Calculated properties

Formula & Symmetry & Case & Method & Remark & Result & experiment \\
\hline
OsSbSe & P21/c & (001) surface, 8.8 Å film & PET-OMat-S (machine-learned potential) & - & γ_surf 1.09 J/m^2 & - \\
NbWMo2S8 & Pmm2, no. 25 & neutral vacancy on the S sublattice (VS) (next to 2 Mo and 1 Nb), 24-atom supercell, referenced to the pure elements & revTPSS & doubtful: it includes the strain energy of another functional's geometry & E_f 2.78 eV & - \\
TaNb2N3 & R32 & - & r²SCAN & - & energy of mixing ΔE_mix (reference states: TaN and NbN, both in space group P-6m2) -2.770 meV atom⁻¹ & - \\
(100) NbAsP surface & C2/m, no. 12 & 16.1 Å thick film & PW91 & doubtful: it includes the strain energy of another functional's geometry & γ_surf 1.46 J/m^2 & - \\
rhombohedral Bi2Se3 & R-3m & - & PBEsol+D3 & - & theoretical bandgap energy 0.27 eV & band gap = 0.3 eV (rhombohedral, single crystal) \\
ScAl3C3 & P63/mmc, no. 194 & Si replacing Al (SiAl) (4-fold site), on 1 of 18 sublattice sites & GGA-PBEsol & - & energy of substitution 0.17 eV & - \\
Ga5PAs4 & R3m, no. 160 & - & PET-MAD-S 1.6 (machine-learned potential) & - & C44 36.97 GPa & - \\
(10-10) NiZnSn2 surface & P-3m1, no. 164 & 3.6 Å thick film & GGA-PBEsol & - & E_vac − E_F 4.31 eV & - \\
beta-InSe & P63/mmc & S substituting for Se, 1 in 16 & r2SCAN+D3(BJ)-ATM & doubtful: it includes the strain energy of another functional's geometry & energy of substitution -0.15 eV & - \\
(110) rock-salt lanthanum monoarsenide surface & - & 10.9 Å thick film & PBE+D3(BJ) & - & γ_surf 1.43 J/m^2 & - \\
(11-20) ZrTiN2 surface & P-6m2, no. 187 & 6.1 Å thick film & PET-OMat-S (machine-learned potential) & - & γ_surf 2.02 J/m^2 & - \\
yttrium orthotantalate (YTaO4) & I-4m2, no. 119 & (100) surface, 4.0 Å thick film & GGA-PBE & - & valence band maximum below the vacuum level 7.00 eV & - \\
Ti2VN3 & I4/mmm & (001) surface, 18.8 Å film & r²SCAN & - & average DOS within approximately ±0.2 eV of the Fermi level 0.509 states/eV per atom & - \\
InGaSeTe & P3m1, no. 156 & 2D slab, 3 ML & LDA & - & conduction band minimum below the vacuum level 4.83 eV & - \\
Sn2WCrS8 & Pmm2, no. 25 & 2D slab, 2 ML & rev-vdW-DF2 & doubtful & E_vac − E_F 3.93 eV & - \\
BAlAs2 & P3m1, no. 156 & - & GGA-PBEsol & - & lattice parameter a 3.660 angstrom; unit cell dimension c 6.246 angstrom & - \\
La2YLuO6 & P3m1, no. 156 & neutral Lu-on-La antisite (LuLa) (site 1 of 2), 30-atom supercell, referenced to the pure elements & r²SCAN & doubtful: it includes the strain energy of another functional's geometry & E_f -0.42 eV & - \\
Zr2TiN3 & P-3m1 & Hf substituting for Zr, 12.5% Hf & WC & - & average DOS within approximately ±0.4 eV of the Fermi level 0.343 states/eV per atom & - \\
(11-20) CuPt-ordered InGaSb2 surface & R3m, no. 160 & 4.5 Å thick film & GGA-PBEsol & - & γ_surf 0.40 J/m^2 & - \\
WMoS4 & R3m, no. 160 & - & r2SCAN+D3(BJ) & - & theoretical largest eigenvalue gap in the neighborhood of the Fermi level 0.942 eV; theoretical ε(lowest unoccupied) − ε(highest occupied) 0.942 eV & Mo0.5W0.5S2 (R3m): optical gap = 1.87 eV (nanostructure, 1 layer, 295 K, reflectance contrast) \\
Pt2Ni & P-3m1, no. 164 & - & GGA-PBEsol & - & lattice parameter a 2.709 angstrom; unit cell dimension c 6.465 angstrom; crystallographic density D_x 18.14 g/cm3; ⟨d_NN⟩ 2.578 angstrom; min. internuclear distance 2.578 angstrom & - \\
A-type yttrium sesquioxide & - & N replacing O (NO) (6-fold site), dopant: N, 16.7% & r²SCAN & doubtful & highest spin moment of any atom 0.547 μ_B & - \\
2H β-gallium monoselenide & - & 2D slab, 4 ML & PBE+D3(BJ) & - & valence band maximum below the vacuum level 5.23 eV & GaSe (phase not stated): ionisation energy = 5.4 eV \\
(010) ferroelectric sodium nitrite surface & - & 8.1 Å thick film & PBE0@PBE & - & valence band maximum below the vacuum level 7.89 eV & - \\